## cubic K2TaNbO6 (space group Fm-3m)
PET-MAD-S 1.6+D3(BJ) (machine-learned potential) results
volume: 12.7 Å³/atom

## Rb2LiNi3F12 (space group C2/m)
DFT-r2SCAN results
magnetic moment: 0.06 μB/atom

## MgHg7O8 (space group P3m1)
DFT-r2SCAN results
volume: 16.7 Å³/atom

## trigonal Zn2AsBr (space group P3m1), -3% (11-20) biaxial strain
DFT (LDA) results
volume: 22.9 Å³/atom

## rhombohedral KO3Br (space group R3m)
PET-OMat-S (machine-learned potential) results
volume: 18.9 Å³/atom
observed: volume = 16.95 Å³/atom (diffraction)

## tetragonal LiCu6Cd (space group P4/mmm)
AM05 results
remark: doubtful: it relaxed to a cell whose proportions differ from the given one's by over 8%
volume: 12.3 Å³/atom

## trigonal W2MoO6 (space group P3m1)
DFT-r2SCAN results
hole mass (harmonic mean over directions): 0.466 m_e

## TaNbO5 (space group Pmm2), +1.2% shear strain between [100] and [010]
DFT-PBEsol results
mean distance to the nearest neighbour: 1.886 Å
shortest distance from Nb to its first shell of neighbours: 1.800 Å
longest distance from Nb to its first shell of neighbours: 2.197 Å

## orthorhombic InB3N4 (space group Pmm2)
DFT (LDA) results
remark: doubtful: it includes the strain energy of another functional's geometry
formation energy: -0.32 eV/atom

## tetragonal BaSrHf2O6 (space group P4/mmm), under biaxial strain of +2% in the (001) plane, other dimensions fixed
revTPSS results
calculated band gap: 3.50 eV

## monoclinic NiSnTa2O8 (space group C2/m)
PET-OMat-S (machine-learned potential) results
remark: without LO-TO splitting
highest zone-center phonon: 908 cm-1

## monoclinic TiSi3O8 (space group P2/m)
DFT-r2SCAN results
hole mass (harmonic mean over directions): 1.561 m_e
shear modulus (Hill average): 190.1 GPa
Young's modulus (Hill average): 467.5 GPa
Poisson's ratio (Hill average): 0.230
longitudinal speed of sound in a polycrystal: 11.26 km/s

## trigonal Ti2C (space group R-3m)
DFT-r2SCAN results
density of states within about 0.2 eV of the Fermi level: 0.633 states/eV per atom
mean Fermi velocity: 2.990 10⁵ m/s

## monoclinic Li4Nb3Mn3Te2O16 (space group Cm), uniaxial strain ∥ [010]: -1.2%
DFT-r2SCAN results
remark: not the ground state
volume: 12.3 Å³/atom

## monoclinic Sn3ZrSe6Te2 (space group Pm)
PBE+D3(BJ) results
density: 6.059 g/cm³
mean distance to the nearest neighbour: 2.747 Å
lattice constant a: 6.853 Å
lattice constant b: 3.824 Å
lattice constant c: 12.30 Å
β of the conventional cell: 90.35 °

## TiNiSi2 (space group P4/mmm), +3% uniaxial strain along [001]
TPSS results
density of states within about 0.2 eV of the Fermi level: 0.496 states/eV per atom

## hexagonal Tl (space group P63/mmc), under an applied pressure of 4.5 GPa
DFT (LDA) results
resistivity times mean free path, ρλ (in the basal plane): 11.43 10⁻¹⁶ Ω m²
resistivity times mean free path, ρλ (along c): 8.065 10⁻¹⁶ Ω m²

## cubic Li3TlTe3 (space group Pm-3m), +1% (111) biaxial strain
DFT-PBEsol results
density of states within about 0.2 eV of the Fermi level: 0.447 states/eV per atom

## SnSe, 2D sheet, +2.25% in-plane biaxial strain
DFT-PBE results
energy relative to the unstrained cell: 6.020 meV/atom
mean in-plane stress, positive in tension: 0.924 N/m

## orthorhombic FePt2Pd (space group Pmmm), in the unit cell of FePt2Ni
DFT-PBE results
calculated band gap: 0.00 eV

## MnPt2Pd9 (space group P-3m1)
DFT (LDA) results
remark: doubtful
magnetic moment: 0.41 μB/atom

## orthorhombic GaTaSe4 (space group Cmmm), in the unit cell of CrTaSe4
DFT-PBE results
mean distance to the nearest neighbour: 2.510 Å
mean distance from the Ga site to its 6 nearest neighbours: 2.530 Å

## trigonal PtBi2 (space group P31m)
DFT-r2SCAN results
volume: 26.8 Å³/atom
observed: PtBi2 (Pa-3): volume = 25.08 Å³/atom (diffraction)

## orthorhombic Ge4Si (space group Imma)
SevenNet-l3i5 (machine-learned potential) results
volume: 23.0 Å³/atom